Simulation summary

Cu2MoSe4 in P-42m; a Pourbaix diagram (r2SCAN+rVV10, with tabulated energies of ions and oxides); highest atomic fraction in aqueous or gaseous species (excluding O and H atoms) at pH 1 over the potential range −0.7 to 0.7 V 100 %; volume of O-bearing solid corrosion products normalised to the parent volume where the parent is least stable in the −0.7 to 0.7 V window at pH 1 0.0; highest energy above the Pourbaix hull at pH 1 for potentials from −0.7 to 0.7 V 0.54 eV atom⁻¹
HgSiO2 in Fd-3m, #227; a Pourbaix diagram (r2SCAN, with tabulated energies of ions and oxides); highest atomic fraction in aqueous or gaseous species (excluding O and H atoms) at pH 1 over the potential range −0.7 to 0.7 V 100 %; volume of O-bearing solid corrosion products normalised to the parent volume where the parent is least stable in the −0.7 to 0.7 V window at pH 1 0.0; highest energy above the Pourbaix hull at pH 1 for potentials from −0.7 to 0.7 V 0.50 eV atom⁻¹
stibnite-type BiSbSe3; a Pourbaix diagram (r2SCAN+D4, with tabulated energies of ions and oxides); highest atomic fraction in aqueous or gaseous species (excluding O and H atoms) at pH 1 over the potential range −0.7 to 0.7 V 80 %; volume of O-bearing solid corrosion products normalised to the parent volume where the parent is least stable in the −0.7 to 0.7 V window at pH 1 0.0; highest energy above the Pourbaix hull at pH 1 for potentials from −0.7 to 0.7 V 0.89 eV atom⁻¹
CuTaO3 in R-3c, #167; a Pourbaix diagram (r2SCAN, with tabulated energies of ions and oxides); highest atomic fraction in aqueous or gaseous species (excluding O and H atoms) at pH 1 over the potential range −0.7 to 0.7 V 50 %; volume of O-bearing solid corrosion products normalised to the parent volume where the parent is least stable in the −0.7 to 0.7 V window at pH 1 0.0; highest energy above the Pourbaix hull at pH 1 for potentials from −0.7 to 0.7 V 0.37 eV atom⁻¹
AuGaSe2 in Ibam, #72; a Pourbaix diagram (r2SCAN+rVV10, with tabulated energies of ions and oxides); highest atomic fraction in aqueous or gaseous species (excluding O and H atoms) at pH 1 over the potential range −0.7 to 0.7 V 75 %; volume of O-bearing solid corrosion products normalised to the parent volume where the parent is least stable in the −0.7 to 0.7 V window at pH 1 0.0; highest energy above the Pourbaix hull at pH 1 for potentials from −0.7 to 0.7 V 0.68 eV atom⁻¹